Calculated properties

We ran an optimally tuned hybrid (PBE-based, with a spin-orbit correction) on ordered SrLa4Sn0.5Si2.5O13 (P1, no. 1) and found that its calculated E_g^dir − E_g (optimally tuned hybrid) is 0.00 eV. When Ni3V2O8 (Cmce) is calculated with r²SCAN+U, the calculated band-gap energy is 2.83 eV. As measured, it has a band gap of 2.35 eV (Kagome staircase, commensurate antiferromagnetic state, single crystal, 1.6 K, optical absorption). We ran r2SCAN on Ti4Sb3 (titanium antimonide) (I-43d, no. 220) and found that its average volume per atom is 19.6 A^3/atom. When intermetallic Th2Ni2Hg (P4/mbm, no. 127) is calculated with r2SCAN, the ΔE_f is -0.46 eV atom⁻¹. We ran PBEsol on Hf3SiC (Cmcm) and found that its crystal density is 11.88 g/cm³, its energy relative to competing phases is 30 meV atom⁻¹ and its DOS at E_F is 0.53 per eV per atom. We ran RPBE on the (001) surface of Mg2Rh (I4/mmm) and found that its adsorption energy of atomic hydrogen at the GGA-RPBE level is -0.19 eV, its adsorption energy of atomic sulfur at the GGA-RPBE level is -1.71 eV and its ΔE_H* − ΔE_S* (RPBE) is 1.52 eV. When the (11-20) surface of Co3Al4 (R-3m) is calculated with r2SCAN, the work function Φ is 4.66 eV. We ran the study of a defect in HSE06 (with r²SCAN+rVV10's lattice and size correction) on substitutional silicon on the boron site (SiB) in SbB3O6 (C2, no. 5) and found that its HSE06 defect acceptor level above the VBM is 4.29 eV, its distance of the deepest charge transition level from the closer band edge, calculated with HSE06 is 1.01 eV and its dopant donor level below the CBM (HSE06) is 1.01 eV. When Tl7AgS8O24F8 (Cm, no. 8) is calculated with HSE06, the ΔE_f is -1.48 eV atom⁻¹. When a neutral vacant palladium site (VPd) in intermetallic Sm2PdGa3 (Cm, no. 8) is calculated with r2SCAN (remark: 4f moments left out), the vacancy-induced change in total magnetic moment is 0.00 Bohr magnetons. We ran HSE06 on Mg3Nb2O8 (magnesium niobium oxide) (C2/m, no. 12) and found that its calculated band-gap energy is 5.95 eV. When K2Pb3I8 (C2/m) is calculated with G0W0 with spin-orbit coupling, the calculated band-gap energy is 3.59 eV.